{"compound": "In2GaAlO6", "space_group": "#187", "system": "+2% equibiaxial strain in (0001)", "method": "MACE-MPA-0 (machine-learned potential)", "remark": "without LO-TO splitting", "highest Γ-point phonon frequency [cm^-1]": 699}
{"compound": "tungstenite (WS2)", "space_group": "#194", "method": "r²SCAN+rVV10", "remark": "without LO-TO splitting", "highest Γ-point phonon frequency [cm^-1]": 442, "measured": "highest zone-centre phonon 438.3 cm⁻¹ (powder, 300 K, infrared reflectance)"}